Calculated properties

Compound  Space group  System  Theory  Remark  Result  experimental value
hafnium zirconium titanium silicide (HfZrTi2Si4)  #6  (001) plane strained biaxially by +1%, remaining dimensions unchanged  PET-OMat-S (machine-learned potential)  -  strain-induced change in total energy 3.454 meV atom⁻¹; mean biaxial stress (tension positive) 3.317 GPa  -
antimony(III) telluride (Sb2Te3)  #166  biaxial ε∥ = -1.5%, (0001) plane  MACE-MPA-0+D3(BJ) (machine-learned potential)  without LO-TO splitting  maximum zone-center phonon frequency (no LO-TO splitting) 178 cm^-1  unstrained Sb2Te3 (rhombohedral layered tetradymite type, R-3m): highest zone-centre phonon 165.3 cm⁻¹ (single crystal, 300 K, Raman spectroscopy)
Mn-Ni compound MnNi3  #221  -  DFT-PBE  -  net spin moment 1.10 μB/atom  saturation moment per atom 1.1 μB (Cu3Au type, 0 K, ordered)
BaPI  #9  biaxial ε∥ = +1.6%, (010) plane  PET-OMat-S (machine-learned potential)  without LO-TO splitting  maximum zone-center phonon frequency (no LO-TO splitting) 172 cm^-1  -
Al3PSb2  #119  -  DFT (LDA)  -  calculated energy gap 0.78 eV  -
calcium germanide (CaGe)  #63  -  DFT-PBE  -  density of states N(E) averaged over approximately EF ± 0.2 eV 0.435 states/eV per atom; ⟨vF⟩ 4.240 10⁵ m/s  -
MnP-type platinum monogermanide  #62  +2% uniaxial deformation along [010], cell otherwise fixed  r2SCAN+rVV10  -  density of states N(E) averaged over approximately EF ± 0.2 eV 0.264 states/eV per atom  -
barium zirconium titanium oxide (Ba2ZrTiO6)  #225  at 2.5 GPa  DFT-PBE  -  ε(0) 135.0  -
tantalum bismuth iodide (TaBiI)  #156  -  DFT (LDA)  -  volume per atom 26.1 A^3/atom  -
VSn2PtS8  -  sheet  DFT-PBEsol  -  electron work function 6.17 eV  -
WSSe  -  2D sheet, biaxially strained in plane by -2%  DFT-PBEsol  -  lowest zone-center optical phonon frequency (negative if imaginary) 203.5 cm^-1  -
CdGePAs  #160  -  PET-OMAD-S (machine-learned potential)  -  formation energy per atom 0.10 eV per atom  -
BN  Fmm2  -  GFN1-xTB (tight binding)  -  relative energy E_rel (reference: R3m structure) 0.15 meV atom⁻¹  -
loellingite iron diarsenide  -  -  DFT-PBEsol  -  bulk modulus B0 160 GPa  -
magnesium cadmium tungsten oxide (MgCdW2O6)  #31  -  PET-OMAD-S (machine-learned potential)  -  lowest zone-center optical phonon frequency (negative if imaginary) 73.41 cm^-1  -
HfO2  P42/nmc  -  AM05  -  elastic tensor component C33 335.2 GPa; elastic tensor component C44 24.26 GPa; VRH Poisson's ratio 0.345  HfO2 (phase not stated): Poisson's ratio 0.25 (bulk value)
Ta2RuN3  P-6  -  revPBE  -  density of states N(E) averaged over approximately EF ± 0.2 eV 0.704 states/eV per atom  -
GeZn2O3  #156  -  MACE-MPA-0 (machine-learned potential)  -  elastic tensor component C11 109.2 GPa; elastic tensor component C12 114.8 GPa; elastic tensor component C13 45.24 GPa; elastic tensor component C33 117.6 GPa; elastic tensor component C44 -31.94 GPa  -
Ru-Pt-Cu-Al compound Ru4PtCu4Al3  #8  biaxial ε∥ = +2%, (001) plane  DFT-PBE  -  density of states N(E) averaged over approximately EF ± 0.4 eV 0.835 states/eV per atom; spin polarisation near the Fermi level -2.05 %; maximum spin magnetic moment on a single atom 0.232 μB; strain-induced change in total energy 7.225 meV atom⁻¹; mean biaxial stress (tension positive) 3.935 GPa  -
B2 HfCo  -  -  DFT-PBEsol  not the ground state; doubtful  net spin moment 0.36 μB/atom  -
barium zirconium hafnium oxide (Ba3Zr2HfO9)  #164  -  SevenNet-l3i5 (machine-learned potential)  -  bulk modulus B0 152 GPa  -
Al2B2N3Sb  #156  -  PBE+D3(BJ)  -  density 4.502 g/cc; mean nearest-neighbour distance 1.792 Å; lattice constant a 2.836 Å; lattice parameter c 12.68 Å; average distance from the Sb site to its first coordination shell 2.704 Å  -
La-Au-Al compound LaAuAl3  #107  -  SevenNet-0 (machine-learned potential)  -  volume per atom 21.1 A^3/atom  -
Cd6SSe2Te3  #8  -  Stillinger-Weber (force field)  -  GH 25.17 GPa; aggregate Young's modulus Y (VRH) 64.34 GPa  -